DFT results

| crystal | space group | system | method | remark | result | measured |
|---|---|---|---|---|---|---|
| barium iron niobium oxide (Ba₂FeNbO₆) | Fm3̄m | - | SCAN | - | largest atomic spin magnetic moment 4.130 μ_B | - |
| Ti₅SiC₆ | P31m | - | r²SCAN | - | ρ 4.012 g/cc; ⟨dNN⟩ 2.004 angstrom; a-axis lattice constant 6.129 angstrom; lattice constant c 4.320 angstrom; average distance from the Ti site to its 4 nearest neighbors 2.081 angstrom | - |
| HfSiN | Cmmm | - | vdW-DF-cx | - | average DOS within approximately ±0.2 eV of the Fermi level 0.514 states/eV per atom | - |
| L12 PtNi3 | Pm-3m | - | PBEsol | - | magnetic moment 0.60 μ_B/atom | saturation moment per atom 0.38 μB (Cu3Au type (L1_2), ordered, annealed, ordered; extrapolated to 0 K) |
| palladium gold indium antimonide (Pd₂Au₃In₂Sb₃) | P2/m | - | PBEsol | - | ρ 11.05 g/cc; ⟨dNN⟩ 2.777 angstrom; a-axis lattice constant 6.309 angstrom; b-axis length 3.299 angstrom; lattice constant c 10.29 angstrom; β (conventional cell) 101.1 ° | - |
| Pb2RuNbO6 | I4/m | - | PBEsol | - | magnetic moment 0.10 μ_B/atom | - |
| lead titanium tin oxide (Pb₃Ti₂SnO₉) | Cm | - | SCAN | doubtful: it includes the strain energy of another functional's geometry | formation energy per atom -2.23 eV atom⁻¹ | - |
| hafnium tin oxide (HfSnO₄) | Cmmm | -0.5% biaxial strain in the (001) plane | PBEsol | - | a-axis lattice constant 6.752 angstrom; b-axis length 6.801 angstrom; lattice constant c 3.210 angstrom; ρ 8.139 g/cc; ⟨dNN⟩ 2.067 angstrom; shortest Hf nearest-neighbour distance 2.078 angstrom | - |
| Al₂B₄N₅Sb | Amm2 | - | revPBE | - | computed Eg 0.00 eV | - |
| MgTi4O8 | R-3m | +1.6% biaxial strain in the (0001) plane | r²SCAN | - | average DOS within approximately ±0.4 eV of the Fermi level 0.323 states/eV per atom; E_strained − E_unstrained 5.610 meV atom⁻¹; average in-plane stress (tensile positive) 5.229 GPa | - |
| Ni5Au2 | C2/m | -3% biaxial strain in the (001) plane | PBE | - | average DOS within approximately ±0.2 eV of the Fermi level 1.584 states/eV per atom; degree of spin polarisation around EF -75.57 %; largest atomic spin magnetic moment 0.544 μ_B; E_strained − E_unstrained 14.80 meV atom⁻¹; average in-plane stress (tensile positive) -6.139 GPa | - |
| GdScO3 | Pnma | +3% biaxial strain in the (001) plane | MACE-MPA-0+D3(BJ) (machine-learned potential) | - | cell volume per atom 12.9 Å^3/atom | unstrained GdScO3 (Pnma): volume 12.47 Å³/atom (diffraction) |